How well do first-principles methods describe BaDy2NiO5 (Immm)?

Volume
- calculated, PBEsol: 13.21 Å³/atom
- calculated, PBE: 13.86 Å³/atom
- calculated, r2SCAN: 13.56 Å³/atom
- calculated, MACE-MPA-0 (machine-learned potential): 13.99 Å³/atom
- calculated, r²SCAN+U: 13.65 Å³/atom
- calculated, HSE06: 13.57 Å³/atom
- measured: 13.75 Å³/atom (diffraction)